GGA-PBE predicts that NiAs-type AlAs (space group P6_3/mmc, No. 194) has a volume per atom of 18.6 A^3/atom. Experimentally, AlAs (F-43m) has a volume of 22.67 Å³/atom (diffraction).
DFT-LDA predicts that W3MoO12 (space group I4mm) (+2% uniaxial strain along [110], other dimensions held) (remark: doubtful: the gap is so narrow that the bands may be inverted) has a mh* (harmonic average over directions) of 1.667 m_e.
r2SCAN meta-GGA predicts that Fe2B2O5 (space group P-1, No. 2) has a magnetic moment of 0.45 Bohr magnetons per atom.
GGA-PBE gives Pb4MnS2Te3 (space group C2/m) (+3% biaxial strain in the (001) plane) a magnetic moment of 0.50 Bohr magnetons per atom.
GGA-PBEsol gives NaYBi6 (space group P4/mmm, No. 123) (+0.75% uniaxial strain along [001]) an average DOS within approximately ±0.2 eV of the Fermi level of 0.481 states/eV per atom, a strain energy of 0.051 meV per atom and a uniaxial stress (+ tensile, − compressive) of 0.144 GPa.
GGA-PBEsol gives rutile TiO2 (space group P42/mnm) (-1% biaxial strain in the (001) plane) (remark: doubtful) an average electron effective mass of 0.83 m_e. Experiment gives unstrained TiO2 (anatase, I41/amd) an electron mass of 1 m_e (approximate).
MACE-MPA-0 (machine-learned potential) gives ZrPdSn (space group F-43m, No. 216) (+0.75% biaxial strain in the (111) plane) (remark: without LO-TO splitting) a highest phonon wavenumber at q = 0 (without LO–TO splitting) of 175 cm⁻¹.
DFT-LDA gives Na9Ga4 (space group Cmcm) (on the lattice of Na9Sn4) an average DOS within approximately ±0.4 eV of the Fermi level of 0.459 states/eV per atom.
LAK predicts that Y2AlInN4 (space group R3m, No. 160) has an average electron effective mass of 0.43 m_e.
PET-OMat-S (machine-learned potential) gives Ta2NbN3 (space group P-6, No. 174) an elastic stiffness c44 of 188.4 GPa.
GGA-PBEsol gives GaScO3 (space group R3m, No. 160) an average electron effective mass of 0.28 m_e.
PET-OMat-S (machine-learned potential) gives LiCo4Au2Cd (space group Pmmm) (remark: without LO-TO splitting) a highest phonon wavenumber at q = 0 (without LO–TO splitting) of 430 cm⁻¹.
GGA-PBEsol predicts that ZrMoN2 (space group R-3m) (-0.75% biaxial strain in the (0001) plane) has an average DOS within approximately ±0.2 eV of the Fermi level of 0.519 states/eV per atom, a strain energy of 1.746 meV per atom and an avg. in-plane stress (+ = tension) of -3.063 GPa.
GGA-PBE gives elpasolite Rb2NaYF6 (space group Fm-3m, No. 225) a Poisson's ratio νH in the Hill approximation of 0.266, a longitudinal wave speed cL in a polycrystal of 4.032 km s⁻¹, a polycrystalline transverse sound velocity of 2.277 km s⁻¹ and a Debye temperature from elastic constants of 286.7 K.
GGA-PBEsol predicts that Pb5Zr3Ti2O15 (space group Cm) has a min. Pb–1NN distance of 2.385 angstrom and a d_max from Pb to its first coordination shell of 2.929 angstrom.
vdW-DF-C09 predicts that CrTaO4 (space group I4_1md, No. 109) (+2.4% biaxial strain in the (110) plane, other dimensions held) has a magnetic moment of 0.50 Bohr magnetons per atom.